Ba2SiO4 in I-43d by r2SCAN0 => volume 16.8 Å³/atom [measured: Ba2SiO4 (Pnma): volume 15.84 Å³/atom (diffraction)]
NbO4Sc in I4_1, #80 by HSE06 => calculated band gap 3.93 eV [measured: NbO4Sc (monoclinic wolframite-type, P2/c): band gap 4.8 eV (powder, UV-vis diffuse reflectance)]
Br4Cl2LuSc in C2/m, #12, temperature: 300 by Boltzmann equation in r2SCAN+rVV10 => mean lattice thermal conductivity in r2SCAN with dispersion forces at 300 K 1.99 W/(m K), lattice thermal conductivity in its worst direction at 300 K by the Boltzmann equation in r2SCAN 0.50 W/(m K), ratio of the best direction's lattice thermal conductivity to the worst's at 300 K by the Boltzmann equation in r2SCAN 7.98, mean width of the phonons, as a share of their frequency, at 300 K by the Boltzmann equation in r2SCAN 3.27 %, share of the lattice thermal conductivity that is tunnelling between modes at 300 K by the Boltzmann equation in r2SCAN 6.27 %
HfO8W2 in C2/c, #15, wavelength: 213, thickness: 1000, diameter: 30, bias: 2, gap: HSE06, bands: semilocal by HSE06, with r2SCAN's spin-orbit correction => calculated band gap in the photodiode 4.77 eV
Al4MgP6Si in C222, #21 by r2SCAN => density 2.33 g/cm³, energy above competing phases 22 meV/atom, cohesive energy 4.08 eV/atom
VO2 in Pbcn, (011) surface by r2SCAN => surface energy 0.91 J/m2
CdLu3O in Pm-3m, #221 by r2SCAN => magnetic moment 0.00 μB/atom
BCoTi in P-62m, #189, spin-unpolarized by r2SCAN => density 6.44 g/cm³, cohesive energy 5.88 eV/atom, states at Fermi level 0.274 per eV per atom
AgCaRbTe2 in Cmc2_1, #36, temperature: 300 by Boltzmann equation in PET-MAD, on a structure that the potential relaxed and DFT didn't => share of the lattice thermal conductivity that is tunnelling between modes at 300 K by the Boltzmann equation in a learned potential 18.24 %, share of the heat-carrying phonons' scattering that is by four-phonon collisions at 300 K by the Boltzmann equation in a learned potential 14.0 %, free path beyond which half of the heat is carried at 300 K by the Boltzmann equation in a learned potential 10.1 nm, lattice thermal conductivity along a at 300 K by the Boltzmann equation in a learned potential 0.69 W/(m K), lattice thermal conductivity along b at 300 K by the Boltzmann equation in a learned potential 0.37 W/(m K), lattice thermal conductivity along c at 300 K by the Boltzmann equation in a learned potential 0.56 W/(m K)
Co6FeMn in P4/mmm, #123 by r2SCAN => largest atomic moment 3.39 μB, magnetisation 2.28 T, size of the spin polarisation at Fermi level 68 %, lead of parallel spins over the best other order 136 meV per magnetic atom
TeSe2O6 in Pa-3 by HSE06 => calculated least direct gap 3.38 eV
MgN6Ta2Ti3 in C2/m, #12 by PBEsol => volume 9.7 Å³/atom
FeGe7Mn8N16 in P-4, #81 by r2SCAN => magnetic moment 0.12 μB/atom
CuMg5O6 in C2, temperature: 300 by HSE06 => share of the heat-carrying phonons' scattering that is by four-phonon collisions at 300 K by the Boltzmann equation in HSE06 8.2 %, free path beyond which half of the heat is carried at 300 K by the Boltzmann equation in HSE06 12.9 nm
TaVO5 in P21/c by r2SCAN+U+rVV10 => bulk modulus 38 GPa
CrMoSe4 (1 0 2) in Pm, #6 by r2SCAN+rVV10 (remark: may be polar) => surface energy 0.52 J/m2
Mo5Te12Zn2 in Fmm2, #42 by r2SCAN+rVV10 => magnetic moment 0.00 μB/atom
CN2Na2 in R-3m, #166 by r2SCAN => density 1.84 g/cm³, cohesive energy 4.42 eV/atom
AgScTe2 in P63mc, temperature: 900, bands: hse06, carriers: holes, doping: 19 by r2SCAN's bands fitted to HSE06's (with spin-orbit coupling) => band gap of the bands used, in HSE06 with spin-orbit coupling 0.82 eV
In2NZr4 in I4_1/amd, #141 by phonons alone in r2SCAN, at 300 K => mean free path of electrons at 300 K in r2SCAN, with any correction for spin-orbit coupling 3.4 nm, phonon-limited resistivity at 300 K in r2SCAN, with any correction for spin-orbit coupling 122.74 μΩ cm
Hf2N2O (0001) in P-3c1, #165 by r2SCAN => surface energy 2.07 J/m2
LuHO in Pnma, (011) surface by r2SCAN => ionization potential 5.61 eV
BNi5Si2 in I4/mcm, #140 by r2SCAN => volume 10.0 Å³/atom
Ta5Nb3O12 in R3 by HSE06 => calculated band gap 1.02 eV
AlCdInP4Si in Pc, #7 by HSEsol => magnetic moment 0.00 μB/atom
Ag3Li in P6_3/mmc, #194, spin-orbit: if heavy by r2SCAN => phonon-limited resistivity at 300 K along the best direction in r2SCAN, with any correction for spin-orbit coupling 4.05 μΩ cm, ratio of the highest to the lowest resistivity by direction in r2SCAN, with any correction for spin-orbit coupling 1.10, phonon-limited resistivity at 77 K by Ziman's formula in r2SCAN, with any correction for spin-orbit coupling 0.76 μΩ cm, rise of the phonon-limited resistivity with temperature at 300 K in r2SCAN, with any correction for spin-orbit coupling 0.361 % per K, Drude lifetime of the electrons at 300 K 19.5 fs, plasma energy in r2SCAN 7.63 eV
BaRu2O6 in P-31m by r2SCAN (remark: without LO-TO splitting) => highest zone-center phonon 650 cm-1
La2Sb2O7 in Fd-3m by r2SCAN => calculated band gap 0.00 eV
CrScSnV in F-43m, #216 by r2SCAN, at 300 K with vibrations => volume at 300 K with vibrations by r2SCAN 18.35 Å³ per atom
O6Pb2RuY in C2/m, #12 by HSE06 => calculated band gap 1.48 eV
Y5GaSe4 in I4/m by r2SCAN+rVV10 => density 5.69 g/cm³, energy above competing phases -8 meV/atom, cohesive energy 5.41 eV/atom, states at Fermi level 0.30 per eV per atom
COs7V2 in R3m, #160 by r2SCAN => volume 12.9 Å³/atom